{"formula": "K4CuNi3F12", "sg": "#139", "xc": "r2SCAN+U", "principal EFG component V_zz at the K site [×10²¹ V/m²]": -0.29, "EFG asymmetry parameter η at the K site": 0.63, "size of the K NMR quadrupolar coupling C_Q [MHz]": 0.424, "highest nuclear quadrupole resonance frequency of potassium [MHz]": 0.225, "principal EFG component V_zz at the Cu site [×10²¹ V/m²]": -30.0, "EFG asymmetry parameter η at the Cu site": 0.00}
{"formula": "Mg3Ru2CuSn3", "sg": "P-62m", "xc": "DFT-r2SCAN", "principal EFG component V_zz at the Sn site [×10²¹ V/m²]": 8.87, "EFG asymmetry parameter η at the Sn site": 0.50}
{"formula": "hexagonal boron nitride", "expt.": "quadrupole coupling = 2.922 MHz (for B, for ¹¹B, at room temperature, by nuclear quadrupole resonance, on a flake about 30 nm thick)", "xc": "r2SCAN+rVV10", "principal EFG component V_zz at the B site [×10²¹ V/m²]": 2.95, "EFG asymmetry parameter η at the B site": 0.00, "size of the B NMR quadrupolar coupling C_Q [MHz]": 2.90, "highest nuclear quadrupole resonance frequency of boron [MHz]": 1.45, "principal EFG component V_zz at the N site [×10²¹ V/m²]": -0.30, "EFG asymmetry parameter η at the N site": 0.00}
{"formula": "W2TeSe3", "sg": "Pm", "xc": "r2SCAN+rVV10", "principal EFG component V_zz at the Te site [×10²¹ V/m²]": 42.7, "EFG asymmetry parameter η at the Te site": 0.69}
{"formula": "LaRh4Zn8", "sg": "#139", "xc": "DFT-r2SCAN", "principal EFG component V_zz at the La site [×10²¹ V/m²]": 7.54, "EFG asymmetry parameter η at the La site": 0.00, "size of the La NMR quadrupolar coupling C_Q [MHz]": 37.5, "highest nuclear quadrupole resonance frequency of lanthanum [MHz]": 8.05, "principal EFG component V_zz at the Rh site [×10²¹ V/m²]": -11.2, "EFG asymmetry parameter η at the Rh site": 0.46}
{"formula": "Ba4Ti2IrO10", "sg": "#64", "xc": "DFT-r2SCAN", "principal EFG component V_zz at the Ti site [×10²¹ V/m²]": 0.61, "EFG asymmetry parameter η at the Ti site": 0.62, "size of the Ti NMR quadrupolar coupling C_Q [MHz]": 3.66, "highest nuclear quadrupole resonance frequency of titanium [MHz]": 0.753}
{"formula": "TaOBr3 (tantalum(V) oxybromide)", "sg": "#12", "xc": "r2SCAN+rVV10", "principal EFG component V_zz at the Ta site [×10²¹ V/m²]": -70.2, "EFG asymmetry parameter η at the Ta site": 0.13, "size of the Ta NMR quadrupolar coupling C_Q [MHz]": 5379, "highest nuclear quadrupole resonance frequency of tantalum [MHz]": 1151, "principal EFG component V_zz at the O site [×10²¹ V/m²]": -0.29, "EFG asymmetry parameter η at the O site": 0.16}
{"formula": "Ti2Nb5Ru", "sg": "#55", "xc": "DFT-r2SCAN", "principal EFG component V_zz at the Ti site [×10²¹ V/m²]": -0.43, "EFG asymmetry parameter η at the Ti site": 0.94, "size of the Ti NMR quadrupolar coupling C_Q [MHz]": 2.59, "highest nuclear quadrupole resonance frequency of titanium [MHz]": 0.502, "principal EFG component V_zz at the Ru site [×10²¹ V/m²]": -7.23, "EFG asymmetry parameter η at the Ru site": 0.56}
{"formula": "BPI3Br3", "sg": "#62", "xc": "r2SCAN+rVV10", "principal EFG component V_zz at the B site [×10²¹ V/m²]": -0.039, "EFG asymmetry parameter η at the B site": 0.72, "size of the B NMR quadrupolar coupling C_Q [MHz]": 0.038, "highest nuclear quadrupole resonance frequency of boron [MHz]": 0.021, "principal EFG component V_zz at the P site [×10²¹ V/m²]": -7.05, "EFG asymmetry parameter η at the P site": 0.02}
{"formula": "NaLi3U2Se6", "sg": "C2/m", "xc": "DFT-r2SCAN", "principal EFG component V_zz at the Na site [×10²¹ V/m²]": 0.20, "EFG asymmetry parameter η at the Na site": 0.85, "size of the Na NMR quadrupolar coupling C_Q [MHz]": 0.494, "highest nuclear quadrupole resonance frequency of sodium [MHz]": 0.275}
{"formula": "Zn2MoO4(SeO3)", "sg": "#4", "xc": "DFT-r2SCAN", "principal EFG component V_zz at the Mo site [×10²¹ V/m²]": 3.86, "EFG asymmetry parameter η at the Mo site": 0.89, "size of the Mo NMR quadrupolar coupling C_Q [MHz]": 2.05, "highest nuclear quadrupole resonance frequency of molybdenum [MHz]": 0.552, "principal EFG component V_zz at the Se site [×10²¹ V/m²]": -35.5, "EFG asymmetry parameter η at the Se site": 0.05}
{"formula": "RhBi3", "sg": "#62", "xc": "r2SCAN+rVV10", "principal EFG component V_zz at the Rh site [×10²¹ V/m²]": -2.46, "EFG asymmetry parameter η at the Rh site": 0.21}
{"formula": "LaPtGa", "sg": "P-6m2", "xc": "DFT-r2SCAN", "principal EFG component V_zz at the La site [×10²¹ V/m²]": -8.68, "EFG asymmetry parameter η at the La site": 0.00, "size of the La NMR quadrupolar coupling C_Q [MHz]": 43.2, "highest nuclear quadrupole resonance frequency of lanthanum [MHz]": 9.27, "principal EFG component V_zz at the Ga site [×10²¹ V/m²]": 11.7, "EFG asymmetry parameter η at the Ga site": 0.00}
{"formula": "EuPd3Al2", "sg": "#191", "xc": "DFT-r2SCAN", "principal EFG component V_zz at the Eu site [×10²¹ V/m²]": 4.88, "EFG asymmetry parameter η at the Eu site": 0.00, "size of the Eu NMR quadrupolar coupling C_Q [MHz]": 107, "highest nuclear quadrupole resonance frequency of europium [MHz]": 32.0, "principal EFG component V_zz at the Pd site [×10²¹ V/m²]": -6.15, "EFG asymmetry parameter η at the Pd site": 0.03}
{"formula": "K3AcPu2O9", "sg": "#5", "xc": "r2SCAN+U", "principal EFG component V_zz at the Ac site [×10²¹ V/m²]": -18.3, "EFG asymmetry parameter η at the Ac site": 0.27}
{"formula": "NaCu2HgF8", "sg": "#97", "xc": "DFT-r2SCAN", "principal EFG component V_zz at the Na site [×10²¹ V/m²]": 0.30, "EFG asymmetry parameter η at the Na site": 0.00, "size of the Na NMR quadrupolar coupling C_Q [MHz]": 0.744, "highest nuclear quadrupole resonance frequency of sodium [MHz]": 0.372, "principal EFG component V_zz at the Cu site [×10²¹ V/m²]": -18.7, "EFG asymmetry parameter η at the Cu site": 0.03}
{"formula": "BaRh3Ga2", "sg": "#191", "xc": "DFT-r2SCAN", "principal EFG component V_zz at the Ga site [×10²¹ V/m²]": -8.44, "EFG asymmetry parameter η at the Ga site": 0.00, "size of the Ga NMR quadrupolar coupling C_Q [MHz]": 34.9, "highest nuclear quadrupole resonance frequency of gallium [MHz]": 17.4}
{"formula": "HfZr2NiRh2Al3", "sg": "#38", "xc": "DFT-r2SCAN", "principal EFG component V_zz at the Rh site [×10²¹ V/m²]": 17.3, "EFG asymmetry parameter η at the Rh site": 0.03}
{"formula": "Mg8RhSn2", "sg": "#71", "xc": "DFT-r2SCAN", "principal EFG component V_zz at the Rh site [×10²¹ V/m²]": -5.37, "EFG asymmetry parameter η at the Rh site": 0.12, "principal EFG component V_zz at the Sn site [×10²¹ V/m²]": 2.49, "EFG asymmetry parameter η at the Sn site": 0.82}
{"formula": "La3NiZn3", "sg": "#44", "xc": "DFT-r2SCAN", "principal EFG component V_zz at the Ni site [×10²¹ V/m²]": 7.77, "EFG asymmetry parameter η at the Ni site": 0.59, "size of the Ni NMR quadrupolar coupling C_Q [MHz]": 30.4, "highest nuclear quadrupole resonance frequency of nickel [MHz]": 16.1}
{"formula": "CdAl4As4Se", "sg": "#160", "xc": "DFT-r2SCAN", "principal EFG component V_zz at the Cd site [×10²¹ V/m²]": -10.4, "EFG asymmetry parameter η at the Cd site": 0.00, "principal EFG component V_zz at the Se site [×10²¹ V/m²]": 10.8, "EFG asymmetry parameter η at the Se site": 0.00}
{"formula": "Gd2(CN2)3", "sg": "#167", "xc": "DFT-r2SCAN", "principal EFG component V_zz at the N site [×10²¹ V/m²]": 1.42, "EFG asymmetry parameter η at the N site": 0.42, "size of the N NMR quadrupolar coupling C_Q [MHz]": 0.704, "highest nuclear quadrupole resonance frequency of nitrogen [MHz]": 0.601}
{"formula": "ZnIn2CrCl6", "sg": "#8", "xc": "r2SCAN+U+rVV10", "principal EFG component V_zz at the Zn site [×10²¹ V/m²]": -6.05, "EFG asymmetry parameter η at the Zn site": 0.37, "size of the Zn NMR quadrupolar coupling C_Q [MHz]": 17.8, "highest nuclear quadrupole resonance frequency of zinc [MHz]": 5.22, "principal EFG component V_zz at the Cr site [×10²¹ V/m²]": -5.46, "EFG asymmetry parameter η at the Cr site": 0.10}
{"formula": "La2Mn2C3", "sg": "#12", "xc": "DFT-r2SCAN", "principal EFG component V_zz at the La site [×10²¹ V/m²]": 10.2, "EFG asymmetry parameter η at the La site": 0.72, "size of the La NMR quadrupolar coupling C_Q [MHz]": 51.0, "highest nuclear quadrupole resonance frequency of lanthanum [MHz]": 10.3, "principal EFG component V_zz at the Mn site [×10²¹ V/m²]": -4.07, "EFG asymmetry parameter η at the Mn site": 0.51}